Calculated properties

PET-MAD-S 1.6 (machine-learned potential) gives Rb2GeClBr5 [I4mm] a volume per atom of 31.5 Å³/atom.
Measurements on unstrained ZnS (phase not stated) find an electron mass of 0.27 m_e. PBEsol predicts that 15R-ZnS [R3m] (-0.75% uniaxial strain along [0001]) has a m_e* of 0.17 mₑ.
r²SCAN+D3(BJ) gives C26H26Br2N2Te3 [P-1] a lowest zone-center optical phonon frequency (negative if imaginary) of 17.78 cm^-1.
r2SCAN predicts that ScHfTaO₆ [P-31c, No. 163] has a volume per atom of 12.1 Å³/atom.
LDA gives PtLi₈ [I4/mmm, No. 139] a density of states within about 0.2 eV of the Fermi energy of 0.404 states/eV per atom.
mBJ gives rock-salt tin telluride (+1.5% uniaxial deformation along [111]) a median energy of optical excitations of 1.579 eV.
HSE06+D3 predicts that C6H6Se4 [P21] (at 0.5 GPa) has a calculated E_g (direct) of 1.690 eV.
HSE06 gives Ti₄NO [I4₁md, No. 109] a calculated band gap of 0.00 eV.
In experiments on unstrained TeO2 (alpha-TeO2 (paratellurite), P41212), the smallest direct gap is 3.79 eV (powder, diffuse reflectance spectroscopy). DSH+SOC predicts that gamma-tellurium dioxide [P2₁2₁2₁, No. 19] (-2% uniaxial deformation along [001]) has a calculated E_g (direct) of 5.330 eV and a median energy of optical excitations of 8.790 eV.
LAK gives Ba₄AsTe₂I [I4/mmm, No. 139] a formation energy of -1.84 eV atom⁻¹.
HSE06 gives RuCoPbO₆ [P-31c, No. 163] a magnetization M of 0.14 μB/atom.
PBEsol predicts that CrPt5 [P4/mmm] has a formation energy of -0.12 eV atom⁻¹.
PET-OMat-S (machine-learned potential) predicts that CoAuCu₄ [Pmmm, No. 47] has a formation energy of 0.09 eV atom⁻¹.
LDA gives YCo₂P₂ [I4/mmm, No. 139] a density of states within about 0.2 eV of the Fermi energy of 0.586 states/eV per atom, a spin polarization around the Fermi energy of 0.27 %, an arithmetic mean of the Voigt and Reuss shear moduli of 115.3 GPa, an E_VRH of 284.1 GPa, an elastic stiffness constant C11 of 333.0 GPa and an elastic stiffness constant C12 of 82.34 GPa.
r2SCAN gives YScAl₂N₄ [I-4m2, No. 119] a volume per atom of 11.0 Å³/atom.
PBEsol predicts that Al₇PSb₆ [I-4m2, No. 119] has a m_e* of 0.21 mₑ.
PBEsol predicts that Hg₃Zn₂S₅ [I-4m2, No. 119] (-0.5% uniaxial deformation along [001]) has a volume per atom of 22.8 Å³/atom.
LDA predicts that Pt₅Ga₃ [Pbam, No. 55] has a calculated band gap of 0.00 eV.
HSE06 predicts that NbFe₂Co₈ [C2/m, No. 12] ([010], [100] shear strain component = +3.6%) has a density of states within about 0.4 eV of the Fermi energy of 0.375 states/eV per atom, a spin polarization around the Fermi energy of -34.17 % and a highest spin moment of any atom of 3.188 μ_B.
LDA predicts that Pt3S2Se2Te2 [P3m1] (+3% uniaxial strain along [11-20], other dimensions held) (remark: doubtful: the k-mesh, or the interpolation on it, may be too coarse) has a density of states within about 0.2 eV of the Fermi energy of 0.277 states/eV per atom.
AM05 gives Li₂PdAl [F-43m, No. 216] a compression modulus of 74 GPa.
PBEsol predicts that NaInMoF₆ [P312, No. 149] (constrained to the NaInTiF₆ lattice) has an arithmetic mean of the Voigt and Reuss shear moduli of 8.24 GPa, an E_VRH of 22.39 GPa, an elastic stiffness constant C11 of 44.85 GPa, an elastic stiffness constant C12 of 30.93 GPa, an elastic stiffness constant C13 of 20.85 GPa and an elastic stiffness constant C33 of 24.60 GPa.
SevenNet-0 (machine-learned potential) predicts that uranium trialuminide [Pm-3m, No. 221] (+0.75% uniaxial deformation along [001]) (remark: not the ground state) has a lowest zone-center optical phonon frequency (negative if imaginary) of 122.8 cm^-1.
PBEsol predicts that Bi₂Ge₂O₇ [C2/m, No. 12] has a volume per atom of 14.8 Å³/atom.
HSE06 predicts that Zr₃WN₆ [Cmc2₁, No. 36] has a calculated band gap of 2.60 eV.
PBEsol predicts that Zr₄AlCdC₂ [P-6m2, No. 187] has a formation energy of -0.65 eV atom⁻¹.
PET-MAD-S 1.6 (machine-learned potential) predicts that ZnSnBr₆ [R-3, No. 148] has a volume per atom of 27.8 Å³/atom.
r2SCAN gives Y₄RuNi₃ [I4/mmm, No. 139] (-1.5% isotropic strain within the (001) plane) an a-axis length of 4.699 angstrom, a lattice parameter c of 27.41 angstrom, a calculated density of 6.942 g/cm^3, an average nearest-neighbor distance of 2.899 angstrom, a shortest Ni nearest-neighbour distance of 2.888 angstrom and a largest Ni–ligand distance in the first coordination shell of 2.921 angstrom.
WC predicts that BaSF [C2/m, No. 12] (remark: doubtful) has a harmonic mean of the directional hole effective masses of 2.451 mₑ.
HSE06 predicts that CoPS [Pmn21] has a volume per atom of 13.3 Å³/atom.
TM predicts that Co3Pd2Ni3 [P3m1] has a magnetization M of 1.00 μB/atom.
r2SCAN gives NbAg₃ [P4/nmm, No. 129] (-0.5% uniaxial deformation along [001]) a ⟨ε_⊥⟩ of 0.155 %.